First-principles data

DFT (r2SCAN) predicts that silicon carbide (SiC) in Imm2 has a theoretical density of 2.950 g/cc, a mean NN distance of 1.753 angstrom, a unit cell dimension a of 3.068 angstrom, a unit cell dimension b of 5.636 angstrom, a c-axis lattice parameter of 5.221 angstrom and a mean bond length between the C site and its 4 nearest neighbours of 1.835 angstrom. When SiC (phase not stated) is measured, the density is 3.17 g/cm³ (298 K, synthetic).
DFT-PBEsol predicts that L12 Cu<sub>3</sub>Al has a theoretical density of 7.514 g/cc, a mean NN distance of 2.571 angstrom, a unit cell dimension a of 3.636 angstrom, an average distance from Cu to its 12 nearest neighbors of 2.571 angstrom and an average distance from Al to its 12 nearest neighbors of 2.571 angstrom.
DFT-PBEsol predicts that delafossite CuLaO2 in R-3m has a theoretical density of 5.501 g/cc, a mean NN distance of 1.952 angstrom, a unit cell dimension a of 3.819 angstrom and a mean bond length between the La site and its 6 nearest neighbours of 2.424 angstrom. Experiment gives it a = 3.833, c = 17.092 Å (delafossite).
DFT-PBEsol predicts that ordered BeSe<sub>0.5</sub>S<sub>0.5</sub> in P-4m2 (periodic 3/3 multilayer) has a theoretical density of 3.453 g/cc, a mean NN distance of 2.153 angstrom, a unit cell dimension a of 3.530 angstrom, a c-axis lattice parameter of 14.94 angstrom, an average distance from Se to its 4 nearest neighbors of 2.200 angstrom and an average distance from S to its 4 nearest neighbors of 2.121 angstrom.
DFT-PBEsol predicts that InBNAs in R3m has a theoretical density of 6.013 g/cc, a mean NN distance of 1.834 angstrom, a unit cell dimension a of 3.455 angstrom, a c-axis lattice parameter of 17.20 angstrom and a mean bond length between the As site and its 3 nearest neighbours of 2.136 angstrom.
DFT-PBEsol predicts that chalcopyrite NaPN<sub>2</sub> has a theoretical density of 3.136 g/cc, a mean NN distance of 1.835 angstrom, a unit cell dimension a of 4.973 angstrom, a c-axis lattice parameter of 7.018 angstrom and a mean bond length between the Na site and its 4 nearest neighbours of 2.402 angstrom. When NaPN2 (I-42d) is measured, a = 4.972, c = 6.976 Å (quoted from Landskron et al.).
DFT-PBEsol gives O3-NaCoO2 in R-3m a theoretical density of 5.088 g/cc, a mean NN distance of 2.024 angstrom, a unit cell dimension a of 2.889 angstrom, a c-axis lattice parameter of 15.43 angstrom and a mean bond length between the Co site and its 6 nearest neighbours of 1.925 angstrom. As measured, it has a = 2.886, c = 15.587 Å (O3-type layered, 300 K, hexagonal setting, synchrotron powder XRD).
DFT-PBEsol predicts that ordered In<sub>0.25</sub>Sc<sub>0.25</sub>Al<sub>0.5</sub>N in R-3m has a theoretical density of 5.549 g/cc, a mean NN distance of 2.124 angstrom, a unit cell dimension a of 3.054 angstrom, a c-axis lattice parameter of 29.99 angstrom and a mean bond length between the In site and its 6 nearest neighbours of 2.283 angstrom.
DFT-PBEsol gives ordered CdSe<sub>0.75</sub>S<sub>0.25</sub> in P-43m a theoretical density of 5.455 g/cc, a mean NN distance of 2.577 angstrom, a unit cell dimension a of 6.025 angstrom, an average distance from S to its 4 nearest neighbors of 2.545 angstrom and an average distance from Se to its 4 nearest neighbors of 2.631 angstrom.
DFT-PBEsol predicts that anatase-type tin dioxide in I4<sub>1</sub>/amd has a theoretical density of 6.050 g/cc, a mean NN distance of 2.065 angstrom, a unit cell dimension a of 4.015 angstrom, a c-axis lattice parameter of 10.26 angstrom and a mean bond length between the Sn site and its 6 nearest neighbours of 2.071 angstrom. Experimentally, SnO2 (tetragonal, hexagonal or orthorhombic) has a density of 6.95 g/cm³.
DFT-PBEsol predicts that ordered Ga<sub>0.5</sub>Al<sub>0.5</sub>N in P3m1 has a theoretical density of 4.739 g/cc, a mean NN distance of 1.909 angstrom, a unit cell dimension a of 3.146 angstrom, a c-axis lattice parameter of 5.098 angstrom and a mean bond length between the Ga site and its 4 nearest neighbours of 1.940 angstrom.
DFT-PBEsol gives zinc blende ZnS in F-43m (+3% isotropic strain within the (001) plane) a theoretical density of 4.138 g/cc, a mean NN distance of 2.335 angstrom, a minimum distance from S to its nearest neighbors of 2.335 angstrom and a largest S–ligand distance in the first coordination shell of 2.335 angstrom. Experimentally, unstrained ZnS (α, cubic, F-43m) has a density of 4.09 g/cm³ (293 K).
DFT-PBEsol gives TiMo3Al2C2 in P3m1 a theoretical density of 6.559 g/cc, a mean NN distance of 2.259 angstrom, a unit cell dimension a of 3.001 angstrom, a c-axis lattice parameter of 13.43 angstrom and a mean bond length between the Mo site and its 3 nearest neighbours of 2.102 angstrom.
DFT-PBEsol predicts that ordered KBr<sub>0.25</sub>Cl<sub>0.75</sub> in Pm-3m has a theoretical density of 2.239 g/cc, a mean NN distance of 3.167 angstrom, a unit cell dimension a of 6.334 angstrom, an average distance from Cl to its 6 nearest neighbors of 3.167 angstrom and an average distance from Br to its 6 nearest neighbors of 3.167 angstrom.
DFT-PBEsol predicts that MoWN2 in P-6m2 has a theoretical density of 12.78 g/cc, a mean NN distance of 2.161 angstrom, a unit cell dimension a of 2.844 angstrom, a c-axis lattice parameter of 5.709 angstrom and a mean bond length between the Mo site and its 6 nearest neighbours of 2.205 angstrom.
DFT-PBEsol predicts that In2GaN3 in I4/mmm has a theoretical density of 8.101 g/cc, a mean NN distance of 2.171 angstrom, a unit cell dimension a of 3.216 angstrom, a c-axis lattice parameter of 13.53 angstrom and a mean bond length between the In site and its 6 nearest neighbours of 2.287 angstrom.
DFT-PBEsol gives ZrAlC<sub>2</sub> in R-3m a theoretical density of 5.224 g/cc, a mean NN distance of 2.230 angstrom, a unit cell dimension a of 3.245 angstrom, a c-axis lattice parameter of 14.87 angstrom and a mean bond length between the Zr site and its 6 nearest neighbours of 2.282 angstrom.
DFT-PBEsol predicts that HfTa3C4 in P4/mmm has a theoretical density of 14.24 g/cc, a mean NN distance of 2.225 angstrom, a unit cell dimension a of 3.165 angstrom, a c-axis lattice parameter of 8.956 angstrom and a mean bond length between the Ta site and its 6 nearest neighbours of 2.235 angstrom.
DFT-PBEsol predicts that ordered PdGe<sub>0.5</sub>Si<sub>0.5</sub> in Pmm2 has a theoretical density of 8.877 g/cc, a mean NN distance of 2.503 angstrom, a unit cell dimension a of 3.374 angstrom, a unit cell dimension b of 3.428 angstrom, a c-axis lattice parameter of 5.071 angstrom and a mean bond length between the Pd site and its 10 nearest neighbours of 2.699 angstrom.
DFT-PBEsol predicts that SrGaGeH in P3m1 has a theoretical density of 5.161 g/cc, a mean NN distance of 2.110 angstrom, a unit cell dimension a of 4.202 angstrom, a c-axis lattice parameter of 4.860 angstrom and a mean bond length between the Sr site and its 3 nearest neighbours of 2.460 angstrom.
DFT-PBEsol predicts that ordered K<sub>0.5</sub>Na<sub>0.5</sub> in Pm-3m has a theoretical density of 0.991 g/cc, a mean NN distance of 4.073 angstrom, a unit cell dimension a of 4.704 angstrom, an average distance from Na to its 8 nearest neighbors of 4.073 angstrom and an average distance from K to its 8 nearest neighbors of 4.073 angstrom.
DFT-PBEsol gives CuLi<sub>2</sub>Ge in F-43m a theoretical density of 4.895 g/cc, a mean NN distance of 2.547 angstrom, a unit cell dimension a of 5.883 angstrom and a mean bond length between the Cu site and its 8 nearest neighbours of 2.547 angstrom.
DFT-PBEsol predicts that AgAlTe2 in I-42d has a theoretical density of 5.414 g/cc, a mean NN distance of 2.662 angstrom, a unit cell dimension a of 6.284 angstrom, a c-axis lattice parameter of 12.12 angstrom and a mean bond length between the Al site and its 4 nearest neighbours of 2.634 angstrom. As measured, it has a = 6.309, c = 11.85 Å (chalcopyrite, 298 K).
DFT-PBEsol gives CdMg<sub>2</sub> in Cmcm a theoretical density of 4.267 g/cc, a mean NN distance of 3.026 angstrom, a unit cell dimension a of 9.188 angstrom, a unit cell dimension b of 5.346 angstrom, a c-axis lattice parameter of 5.103 angstrom and an average distance from Cd to its 12 nearest neighbors of 3.087 angstrom.
DFT-PBEsol gives hcp technetium in P6<sub>3</sub>/mmc a theoretical density of 11.61 g/cc, a mean NN distance of 2.688 angstrom, a unit cell dimension a of 2.724 angstrom, a c-axis lattice parameter of 4.359 angstrom and a mean bond length between the Tc site and its 12 nearest neighbours of 2.706 angstrom. Experimentally, it has a density of 11.46 g/cm³ (293 K, macroscopic) and a = 2.741, c = 4.397 Å (hcp, 298 K).
DFT-PBEsol predicts that B4PN3 in Cm has a theoretical density of 3.319 g/cc, a mean NN distance of 1.626 angstrom, a unit cell dimension a of 10.21 angstrom, a unit cell dimension b of 2.704 angstrom, a c-axis lattice parameter of 4.748 angstrom and an interaxial angle β in the conventional cell of 117.5 degrees.
DFT-PBEsol predicts that rock salt tin selenide has a theoretical density of 6.231 g/cc, a mean NN distance of 2.975 angstrom, a unit cell dimension a of 5.951 angstrom and a mean bond length between the Sn site and its 6 nearest neighbours of 2.975 angstrom. When it is measured, a = 6.02 Å (halite, 298 K). When SnSe (Pnma) is measured, the density is 6.179 g/cm³.
DFT-PBEsol gives yttrium tantalate (YTaO<sub>4</sub>) in I4<sub>1</sub>/amd a theoretical density of 6.389 g/cc, a mean NN distance of 1.919 angstrom, a unit cell dimension a of 7.234 angstrom, a c-axis lattice parameter of 6.632 angstrom and a mean bond length between the Ta site and its 4 nearest neighbours of 1.850 angstrom. In the lab, YTaO4 (phase not stated) shows a density of 7.5 g/cm³ (Nb-activated phosphor).
DFT-PBEsol gives wurtzite mercury selenide a theoretical density of 7.991 g/cc, a mean NN distance of 2.660 angstrom, a unit cell dimension a of 4.346 angstrom, a c-axis lattice parameter of 7.104 angstrom and a mean bond length between the Hg site and its 4 nearest neighbours of 2.662 angstrom. Experimentally, HgSe (zinc blende, F-43m) has a density of 8.11 g/cm³.
DFT-PBEsol predicts that C15 ZrZn2 in Fd-3m (-1% uniaxial strain along [001]) has a theoretical density of 7.680 g/cc, a mean NN distance of 2.708 angstrom, a minimum distance from Zn to its nearest neighbors of 2.564 angstrom, a largest Zn–ligand distance in the first coordination shell of 2.581 angstrom and a strain averaged over the two transverse directions of 0.292 %. When unstrained ZrZn2 (cubic, Fd-3m) is measured, the density is 7.16 g/cm³.
DFT-PBEsol gives wurtzite cadmium telluride a theoretical density of 5.821 g/cc, a mean NN distance of 2.811 angstrom, a unit cell dimension a of 4.585 angstrom, a c-axis lattice parameter of 7.521 angstrom and a mean bond length between the Cd site and its 4 nearest neighbours of 2.812 angstrom. As measured, it has a density of 5.9 g/cm³ (wurtzite, 300 K) and a = 4.57, c = 7.47 Å (wurtzite, 298 K).
DFT-PBEsol gives V<sub>2</sub>TiCN<sub>2</sub> in P-6m2 a theoretical density of 5.866 g/cc, a mean NN distance of 2.080 angstrom, a unit cell dimension a of 2.795 angstrom, a c-axis lattice parameter of 7.941 angstrom and a mean bond length between the V site and its 6 nearest neighbours of 2.076 angstrom.